* β-pyrochlore RbOs2O6: r2SCAN+D3 Os spin moment 0.65 μB
* C14 LaOs2: BLYP Os spin moment 0.00 μB
* orthorhombic NaOsO3 in Pnma: revPBE Os spin moment 0.81 μB [experiment: ordered moment = 1 μB (perovskite, for Os)]